First-principles data

According to r2SCAN, TaGe2 (space group Pnma) (+1% uniaxial strain along [100]) has a D(E) averaged from about 0.4 eV below to about 0.4 eV above E_F of 0.427 states/eV per atom, a strain energy E_s of 1.081 meV per atom and a uniaxial tensile stress (negative in compression) of 2.236 GPa.
At the r2SCAN-L level, monoclinic Hf2Pd9Pt3Sc2 (space group C2/m, #12) shows a D(E) averaged from about 0.4 eV below to about 0.4 eV above E_F of 0.474 states/eV per atom.
At the PBEsol level, orthorhombic C2Hf7N2Si (space group Pmm2, #25) shows a D(E) averaged from about 0.4 eV below to about 0.4 eV above E_F of 0.484 states/eV per atom.
According to PBEsol, monoclinic Ag4Cu10NiPt (space group Pm, #6) (ε = +3% along [001], all other strain components zero) has a D(E) averaged from about 0.4 eV below to about 0.4 eV above E_F of 0.411 states/eV per atom, a strain energy E_s of 8.595 meV per atom and a uniaxial tensile stress (negative in compression) of 6.849 GPa.
At the SCAN+rVV10 level, AgCrTeF2 (space group P4/mmm) (spins parallel) shows a D(E) averaged from about 0.4 eV below to about 0.4 eV above E_F of 0.195 states/eV per atom, a spin polarisation near the Fermi level of 51.81 % and a largest atomic spin magnetic moment of 3.298 μB.
At the r2SCAN level, hexagonal Cr6Ge6Zr (space group P6/mmm, #191) (-1.5% uniaxial strain parallel to [0001]) shows a D(E) averaged from about 0.4 eV below to about 0.4 eV above E_F of 0.744 states/eV per atom, a strain energy E_s of 3.927 meV per atom and a uniaxial tensile stress (negative in compression) of -6.094 GPa.
According to TASK, trigonal As4B3Bi2Ga3 (space group P3m1, #156) (constrained to the Ga3B3As4Sb2 lattice) has a D(E) averaged from about 0.4 eV below to about 0.4 eV above E_F of 0.106 states/eV per atom.
At the PBEsol level, Y4Sb3Bi (space group Fmmm) shows a D(E) averaged from about 0.4 eV below to about 0.4 eV above E_F of 0.153 states/eV per atom.
According to BEEF-vdW, tetragonal CoLiPbZr (space group P4_2/mmc, #131) has a D(E) averaged from about 0.4 eV below to about 0.4 eV above E_F of 0.442 states/eV per atom, a spin polarisation near the Fermi level of -25.91 % and a largest atomic spin magnetic moment of 0.749 μB.
At the r2SCAN level, tetragonal Cr2N4NbW4Zr (space group I4mm, #107) (-2.4% uniaxial strain parallel to [001]) shows a D(E) averaged from about 0.4 eV below to about 0.4 eV above E_F of 0.340 states/eV per atom, a strain energy E_s of 10.87 meV per atom and a uniaxial tensile stress (negative in compression) of -12.54 GPa.
At the PBEsol level, tetragonal Ga3Y (space group I4/mmm, #139) shows a D(E) averaged from about 0.4 eV below to about 0.4 eV above E_F of 0.489 states/eV per atom.
According to TM, tetragonal ordered W1.5Mo0.5CuAl5 (space group P4/mmm, #123) ((001) biaxial strain, ε = +0.5%) (remark: doubtful: the average over energy may be far from the value at the Fermi level itself, and can even change the other way) has a D(E) averaged from about 0.4 eV below to about 0.4 eV above E_F of 0.164 states/eV per atom.
At the PBEsol level, Fe2Co2Pt5Au3 (space group Cm) shows a D(E) averaged from about 0.4 eV below to about 0.4 eV above E_F of 0.859 states/eV per atom, a spin polarisation near the Fermi level of -50.75 % and a largest atomic spin magnetic moment of 3.104 μB.
According to HSE06, rhombohedral Ga (space group R-3m, #166) (ε_biax = -2.25% in the (0001) plane, all other strains zero) has a D(E) averaged from about 0.4 eV below to about 0.4 eV above E_F of 0.138 states/eV per atom.
At the HSE06 level, monoclinic Al8CoIrPt4 (space group C2/m, #12) (ε_biax = -2.4% in the (010) plane, all other strains zero) shows a D(E) averaged from about 0.4 eV below to about 0.4 eV above E_F of 0.124 states/eV per atom, a strain energy E_s of 24.04 meV per atom and an average in-plane stress (σ_xx + σ_yy)/2 (tensile > 0) of -11.53 GPa.
At the r2SCAN-L level, MnCr2GeS6 (space group R3) (R3 order with 25% unlike pairs) shows a D(E) averaged from about 0.4 eV below to about 0.4 eV above E_F of 0.344 states/eV per atom, a spin polarisation near the Fermi level of 36.30 % and a largest atomic spin magnetic moment of 4.000 μB.
According to r2SCAN, VAu4 (space group C2/m) (+2% biaxial strain in the (100) plane) has a D(E) averaged from about 0.4 eV below to about 0.4 eV above E_F of 0.452 states/eV per atom, a largest atomic spin magnetic moment of 2.464 μB, a strain energy E_s of 5.844 meV per atom and an average in-plane stress (σ_xx + σ_yy)/2 (tensile > 0) of 2.662 GPa. When unstrained VAu4 (I4/m) is measured, the ordered moment is 1 μB (for V, pulsed-field magnetization).
At the LDA level, monoclinic ordered Ru3Al2Si0.5Ge0.5 (space group C2/m, #12) (+1% uniaxial strain parallel to [100]) shows a D(E) averaged from about 0.4 eV below to about 0.4 eV above E_F of 0.576 states/eV per atom.
At the mTASK level, monoclinic AsS6Ta3 (space group P2_1/m, #11) shows a D(E) averaged from about 0.4 eV below to about 0.4 eV above E_F of 0.344 states/eV per atom.
At the HSE06 level, Zr2WReS8 (space group Pmm2) shows a D(E) averaged from about 0.4 eV below to about 0.4 eV above E_F of 0.201 states/eV per atom.
According to LDA, Zn7S5Se2 (space group C2/m) has a D(E) averaged from about 0.4 eV below to about 0.4 eV above E_F of 0.238 states/eV per atom.
According to PBEsol, orthorhombic Mo3ReSn4W4 (space group Amm2, #38) ((100) biaxial strain, ε = +0.75%) has a D(E) averaged from about 0.4 eV below to about 0.4 eV above E_F of 0.433 states/eV per atom, a strain energy E_s of 2.179 meV per atom and an average in-plane stress (σ_xx + σ_yy)/2 (tensile > 0) of 2.339 GPa.
According to rev-vdW-DF2, trigonal ordered ZrS1.25Se0.5Te0.25 (space group P3m1, #156) (under 8 GPa) (remark: doubtful: the average over energy may be far from the value at the Fermi level itself, and can even change the other way) has a D(E) averaged from about 0.4 eV below to about 0.4 eV above E_F of 0.451 states/eV per atom.
At the PBEsol level, monoclinic AgAu2Pd4 (space group C2/m, #12) shows a D(E) averaged from about 0.4 eV below to about 0.4 eV above E_F of 1.066 states/eV per atom and an energy relative to the C2/c ordering of -0.194 meV per atom.